DFT results

| Formula | Symmetry | Case | experiment | Functional | Result |
|---|---|---|---|---|---|
| SbPO4 | P21/m, #11 | - | bulk modulus = 36 GPa (monoclinic layered, 300 K, high-pressure powder XRD) | r2SCAN+rVV10 | linear pressure coefficient of E_g -8.3 meV/GPa; calculated change in band gap per unit volumetric strain 0.33 eV; calculated hydrostatic deformation potential of the lowest direct gap (dE/d ln V) 1.08 eV; bulk modulus of elasticity 39.9 GPa |
| Sr5CaAl2O8F2 | Fmm2, #42 | - | - | DFT (r2SCAN) | m_e* 0.44 m0 |
| intermetallic Nb4RhPt3 | C2/m, #12 | - | - | DFT (r2SCAN) | V_zz at the Rh nucleus -2.27 ×10²¹ V/m²; electric field gradient asymmetry η at the rhodium nucleus 0.13 |
| Nb2VTe4 | C2/m | - | - | DFT (r2SCAN) | avg. Bader charge (Nb) 1.07 e; avg. Bader charge (V) 1.09 e; avg. Bader charge (Te) -0.81 e |
| Rb3NbPo2Se2 | Fmm2 | - | - | DFT (r2SCAN) | r2SCAN band gap without spin-orbit coupling 1.44 eV |
| potassium calcium vanadium fluoride K2CaVF6 | Fm-3m, #225 | - | - | r2SCAN+U | electron density-of-states effective mass 0.55 m0; effective DOS N_c (T = 300 K) 1e+19 cm⁻³; energy of the next same-spin conduction band above the lowest conduction band 1.65 eV; effective mass (holes) 48 m0; effective hole mass for density of states calculations 24 m0; valence-band effective DOS at 300 K 2.9e+21 cm⁻³ |
| NaLi4I5 | I4/mmm | - | - | r2SCAN+rVV10 | formation energy from the elements -1.38 eV/atom |
| CsIBr4 | C2/c | - | - | r2SCAN+rVV10 shifted to the HSE06 gap | lowest photon energy with direct absorption coefficient α_dir ≥ 1 μm⁻¹ 3.00 eV; calculated onset energy in excess of the band gap E_g 0.12 eV; lowest photon energy with direct absorption coefficient α_dir ≥ 10 μm⁻¹ 3.34 eV; coefficient of direct absorption for 589 nm light 0.00 per μm; maximum theoretical PV efficiency for a 0.5-micrometer-thick absorber (direct absorption only) 4.6 % |
| Zr9VO20 | P1 | - | - | r2SCAN+U | single-crystal elastic constant C24 21.1 GPa; single-crystal elastic constant C25 -17.7 GPa; single-crystal elastic constant C26 -35.4 GPa; single-crystal elastic constant C34 9.8 GPa; single-crystal elastic constant C35 68.4 GPa; single-crystal elastic constant C36 -8.8 GPa |
| cesium gadolinium bromide Cs3Gd2Br9 | R-3c, #167 | 155Gd Mössbauer parameters | - | r2SCAN+rVV10 | δ(Gd) relative to the SmPd3 source 0.50 mm/s; Gd quadrupole interaction eQV_zz 2.18 mm/s; V_zz at the Gd nucleus 4.94 ×10²¹ V/m²; electric field gradient asymmetry η at the gadolinium nucleus 0.00 |
| Y3N2S | P-3m1, #164 | - | - | DFT (r2SCAN) | percentage of solar radiation absorbed by an opaque slab 55 %; visible light transmission (VLT) through a 10 nm film 86 %; spectral width of the indefinite-permittivity range 0.44 eV; mean interband ε″ (800–2500 nm) 9.6 |
| intermetallic Cu2Au2Ga | Cmc21, #36 | - | - | DFT (r2SCAN) | DOS at E_F with SOC 0.28 per eV per atom |